DFT results

crystal  symmetry  case  method  remark  result  lab value
CsFeSe2O8  P321  -  r²SCAN  -  net magnetic moment μ 0.0 μB per atom  -
La5MnPb3  P6_3/mcm  -  GGA-PBE  -  length of lattice vector a 9.802 Å; c 7.017 Å  -
Cd3ZnTe4  P-43m  -  GGA-PBE  without LO-TO splitting  highest phonon wavenumber at q = 0 (without LO–TO splitting) 152 cm⁻¹  -
BaMgGe  F-43m  -  GGA-PBEsol  -  crystallographic density Dx 4.083 g/cm3; avg. NN distance rNN 3.139 Å; length of lattice vector a 7.250 Å; average nearest-neighbor distance at the 4-coordinate Ba site 3.139 Å  BaMgGe (anti-PbFCl type, P4/nmm): density 4.56 g/cm³ (from cell volume, X-ray)
SnGe7Se5Te3  Pm  -  rev-vdW-DF2  -  CBM effective mass 0.26 m0  -
NiAgCuIn  Pmmm  -  AM05  -  calculated energy gap 0.0 eV  -
TiTaO4  I-4m2  +2% [100] uniaxial strain  revPBE  -  density of electronic states g(E) within roughly 0.2 eV on either side of the Fermi level 0.578 states/eV per atom; spin polarisation of the electronic states near the Fermi level 86.27 %; maximum local spin moment 0.668 μ_B  -
beta-MoSi2  P6222  -  optB86b-vdW  doubtful: the gap is so narrow that the bands may be crossed or inverted  calculated energy gap 0.0 eV  -
Cr3Si4As2  C222  -  PET-OMat-S (machine-learned potential)  -  shear modulus (VRH average) 74.04 GPa; modulus of elasticity (Hill average) 193.4 GPa  -
B2 nickel monoaluminide  Pm-3m  -2% [110] uniaxial strain  GGA-PBE  -  average volume per atom 12 Å3/atom  unstrained NiAl (Pm-3m): volume 11.96 Å³/atom (diffraction)
RuNiSi2  P2_1  +1% biaxial strain parallel to (001)  GGA-PBEsol  -  length of lattice vector a 4.604 Å; b-axis length 4.648 Å; c 4.520 Å; crystallographic density Dx 7.413 g/cm3; avg. NN distance rNN 2.368 Å; min. Ni–1NN distance 2.343 Å  -
NaH4N3C3O4  P-1  -2% [001] uniaxial strain  PBE+D3(BJ)  doubtful  directional harmonic mean hole mass ⟨1/mh*⟩⁻¹ 5.919 m0  -
ordered In0.75Ga0.25Te  P3m1  -  revPBE+D3(BJ)  doubtful: it includes the strain energy of another functional's geometry  E_f -0.2 eV per atom  -
AlBP2  R3m  -  GGA-PBEsol  without LO-TO splitting  highest phonon wavenumber at q = 0 (without LO–TO splitting) 706 cm⁻¹  -
Ti2NbPt  Fm-3m  -  GGA-PBEsol  -  elastic stiffness constant C44 65.45 GPa; Poisson's ratio from the Hill-averaged bulk and shear moduli 0.324; polycrystalline longitudinal elastic wave velocity vl 5.293 km/s; polycrystalline shear wave velocity 2.703 km/s; elastic Debye temperature θD 361.6 K  -
AuCr2MnO4  C2/m  -  GGA-PBE  -  maximum local spin moment 3.323 μ_B  -
ZrTi3O8  P-4m2  +1.5% uniaxial strain along [110], other dimensions held  GGA-PBEsol  -  avg. NN distance rNN 1.973 Å; min. Zr–1NN distance 2.022 Å; longest Zr–neighbour distance in the first coordination sphere 2.192 Å  -
In2GaAlO6  P-6m2  -4.5% biaxial strain in the (0001) plane, other dimensions held  DFT-LDA  -  elastic strain energy 80.25 meV/atom; ⟨σ∥⟩ (tension positive) -28.92 GPa  -
CoZnSiO4  Imma  -2% biaxial strain in the (100) plane  DFT-LDA  -  net magnetic moment μ 0.0 μB per atom  -
β-silicon tetrabromide  -  under 1.5 GPa  r2SCAN+D3(BJ)  doubtful  CBM effective mass 0.70 m0  -
TaWCN  R3m  -  PET-MAD-S 1.6 (machine-learned potential)  -  elastic stiffness constant C44 87.93 GPa  -
ordered Hg0.5Zn0.5S  P3m1  -3.6% biaxial strain parallel to (0001)  DFT-LDA  -  lowest q = 0 optical phonon frequency ν_opt (minus sign if imaginary) 30.26 cm⁻¹  -
AgTaW2  Cmm2  -  PET-OMat-S (machine-learned potential)  -  lowest q = 0 optical phonon frequency ν_opt (minus sign if imaginary) 26.00 cm⁻¹  -
ordered Cd1.5Mg0.5CoO3  P31m  -  r²SCAN  not the ground state  net magnetic moment μ 0.5 μB per atom  -